Calculated properties

At the hybrid DFT (HSE06) level, a nickel-for-zinc substitution in Ca1 Ge1 Zn1 [P6_3/mmc] (site fraction 1/8) shows a DOS near EF (about ±0.4 eV) of 0.197 states/eV per atom.
At the DFT-PBEsol level, Ca3ZrPd4 [P4/mmm] shows a DOS near EF (about ±0.4 eV) of 0.494 states/eV per atom.
At the hybrid DFT (HSE06) level, an indium-for-silicon substitution (next to 1 Mo, 5 Pt and 2 Si) in Mo1 Pt2 Si3 [Pmc2_1] (site fraction 1/12) shows a DOS near EF (about ±0.4 eV) of 0.155 states/eV per atom.
At the DFT-PBEsol level, InSb-IV [Cmcm] shows a DOS near EF (about ±0.4 eV) of 0.364 states/eV per atom.
At the r2SCAN-L level, Hf1 Si2 Ta3 [Fmm2] shows a DOS near EF (about ±0.4 eV) of 0.546 states/eV per atom.
According to DFT (LDA), Al1 Co7 [Fm-3m] has a DOS near EF (about ±0.4 eV) of 1.514 states/eV per atom, a spin polarization around the Fermi energy of -44.07 % and a largest single-site spin moment (m_max) of 1.364 μ_B.
At the optB88-vdW level, Sn substituting for Al in HfCu2Al [P63/mmc] (1 in 8) shows a DOS near EF (about ±0.4 eV) of 0.348 states/eV per atom.
At the DFT (LDA) level, a hafnium-for-titanium substitution (14-fold site) in Al1 Ru5 Ti4 [P4/mmm] (25% Hf-doped) shows a DOS near EF (about ±0.4 eV) of 0.302 states/eV per atom.
According to r2SCAN+SOC, a nickel-for-platinum substitution (5-fold site) in Ga4 Pt3 Sr1 [P4/mmm] (8.33% Ni-doped) has a DOS near EF (about ±0.4 eV) of 0.411 states/eV per atom.
According to r2SCAN+SOC, Co1 Ta2 [I4/mcm] has a DOS near EF (about ±0.4 eV) of 0.861 states/eV per atom.
According to DFT (r2SCAN), an indium-for-tin substitution (next to 3 Si and 1 Sn) in ordered Sn0.1875Ge0.0625Si0.75 [Cm] (site fraction 1/9) (remark: doubtful: the average over energy may be far from the value at the Fermi level itself, and can even change the other way) has a DOS near EF (about ±0.4 eV) of 0.068 states/eV per atom.
At the DFT-PBEsol level, Fe3Se4 [R-3] shows a DOS near EF (about ±0.4 eV) of 0.698 states/eV per atom, a spin polarization around the Fermi energy of 11.63 % and a largest single-site spin moment (m_max) of 1.441 μ_B. Measurements on Fe3Se4 (monoclinic Cr3S4 type, C2/m) find an ordered moment of 2.27 μB (powder, for Fe, 4.2 K, neutron diffraction).
At the DFT (r2SCAN) level, a neutral In-on-Ag antisite in AgIn2Sn2 [I4mm] (25-atom cell) shows a DOS near EF (about ±0.4 eV) of 0.457 states/eV per atom.
According to HSE12s, a neutral vacant silicon site (site 2 of 3) in Ga1 La2 Rh3 Si4 [P-4m2] (30-atom host supercell) has a DOS near EF (about ±0.4 eV) of 0.425 states/eV per atom.
At the DFT (r2SCAN) level, a gallium-for-zinc substitution in Pd1 Y1 Zn1 [P31m] (site fraction 1/9) shows a DOS near EF (about ±0.4 eV) of 0.618 states/eV per atom.
According to DFT (r2SCAN), an indium-for-gold substitution in Au1 Ca2 Cu3 Ge4 [P-4m2] (site fraction 1/4) has a DOS near EF (about ±0.4 eV) of 0.350 states/eV per atom.